Computed values

crystal  symmetry  system  functional  remark  result  expt.
3R-CuInO₂  -  (11-20) face, 6.7 Å thick film  HSE06 hybrid DFT  -  EA 3.97 eV  -
RbNiCl3  P63/mmc  -  r²SCAN+rVV10  -  second-order elastic constant C44 2.87 GPa; maximum site-projected spin moment 1.592 μB; Poisson's ratio (Voigt–Reuss–Hill average) 0.338  ordered moment = 1.3 μB (for Ni, neutron diffraction)
VW₂N₃  Amm2  (010) face, 5.7 Å thick film  DFT (PBE)  -  DOS near E_F (about ±0.2 eV) 0.628 states/eV per atom  -
Li₆CuAl  P-6m2  -  MS2  -  DOS near E_F (about ±0.4 eV) 0.362 states/eV per atom  -
Na₄Pd₃AuPb₄  C222  -  r2SCAN meta-GGA  -  DOS near E_F (about ±0.4 eV) 0.346 states/eV per atom  -
TaNbWP3  P3m1  -  DFT (PBEsol)  -  DOS near E_F (about ±0.4 eV) 0.343 states/eV per atom  -
AlN  -  Va_Al⁰ defect, Al-rich case, periodic cell with 36 atoms  DFT-LDA  doubtful: it includes the strain energy of another functional's geometry  formation energy E_f 10.14 eV  -
Ti₃Hf₂C₂N₃  Cm  Si_C defect (next to 3 Hf and 3 Ti), 25% Si-doped  DFT (PBEsol)  -  DOS near E_F (about ±0.4 eV) 0.336 states/eV per atom  -
SnSi₃  R3m  (11-20) face, film thickness: 12.2 Å, termination: H  DFT-LDA  -  ionization energy 4.66 eV  -
HfZr₃O₈  Pmm2  Hᵢ⁰ defect, 24-atom cell, μ_i = μ_i(pure element)  DFT (PBEsol)  -  formation energy E_f 2.65 eV  -
Sr₂MgB₂O₆  C2/m  (100) face, 12.0 Å thick film  HSE06@PBE  -  EA 0.94 eV  -
Tl  Im-3m  -  DFT (PBEsol)  doubtful  DOS near E_F (about ±0.2 eV) 0.480 states/eV per atom  -
high-temperature clinoenstatite (MgSiO₃)  -  (001) face, 9.8 Å thick film  DFT (PBEsol)  -  ionization energy 6.20 eV  -
Ta  Im-3m  (001) surface, 16.6 Å film  DFT (PBE)  -  surface energy 2.50 J/m2  Ta (bcc, Im-3m): mean surface energy = 2.9 J/m² (value for 0 K)
NaLiAl₂O₄  C2/m  (010) face, 7.1 Å thick film  PBE+D2  doubtful: it includes the strain energy of another functional's geometry  surface energy 2.13 J/m2  -
HfZr₂N₃  P-3m1  -  optB86b-vdW  doubtful: it includes the strain energy of another functional's geometry  formation energy from the elements -1.99 eV atom⁻¹  -